Simulation summary

- Sc₂Sn (space group P6̄2m, no. 189): r²SCAN volume 24.1 Å³/atom
- Ba2V2Se5 (space group P-1): r²SCAN volume 27.9 Å³/atom
- Cs3FeI5 (space group I4/mcm): r²SCAN+U+rVV10 volume 45.9 Å³/atom
- Ga₅BiP₄ (space group Pm, no. 6): r²SCAN+rVV10 volume 21.9 Å³/atom
- ZnScNb2N5 (space group Cm): r²SCAN volume 12.1 Å³/atom
- AgGeSiTe₄ (space group C2/c, no. 15): r²SCAN+rVV10 volume 31.8 Å³/atom
- NiGe₆ (space group R3̄m, no. 166): r²SCAN volume 20.1 Å³/atom
- ZrB₃ (space group P6₃/mmc, no. 194): r²SCAN volume 11.1 Å³/atom
- Ga₂MoO₆ (space group Pbcn, no. 60): r²SCAN volume 10.4 Å³/atom
- HfRu₂Se₆ (space group C2/m, no. 12): r²SCAN+rVV10 volume 22.1 Å³/atom
- Sc₂Pd₅Bi₃ (space group P3m1, no. 156): r²SCAN+rVV10 volume 20.6 Å³/atom
- Ba2Zn3Se5 (space group Pca21): r²SCAN volume 28.6 Å³/atom
- RuIrSe₄ (space group P2/m, no. 10): r²SCAN+rVV10 volume 18.8 Å³/atom
- WGa (space group Fd3̄m, no. 227): r²SCAN volume 15.2 Å³/atom
- BeSn₂N₂ (space group Pmc2₁, no. 26): r²SCAN+rVV10 volume 15.2 Å³/atom
- Ga₂C (space group C2, no. 5): r²SCAN volume 16.4 Å³/atom
- SrHfSnS₅ (space group Pbam, no. 55): r²SCAN volume 24.5 Å³/atom
- NbV₂O₆ (space group P1̄, no. 2): r²SCAN+U volume 12.3 Å³/atom
- Fe₆AlGe (space group P4/mmm, no. 123): r²SCAN volume 12.1 Å³/atom
- Ga₅RuO₄ (space group P1̄, no. 2): r²SCAN volume 12.4 Å³/atom
- Ti₆Ge (space group Cmcm, no. 63): r²SCAN volume 16.5 Å³/atom
- V2WO7 (space group P-1): r²SCAN+U+rVV10 volume 10.5 Å³/atom
- SiP₂O₇ (space group P1̄, no. 2): r²SCAN volume 10.2 Å³/atom; vs measured: SiP2O7 (P21/c): volume = 10.88 Å³/atom (diffraction)
- Cr2Cu5Ga3 (space group P21/m): r²SCAN volume 13.0 Å³/atom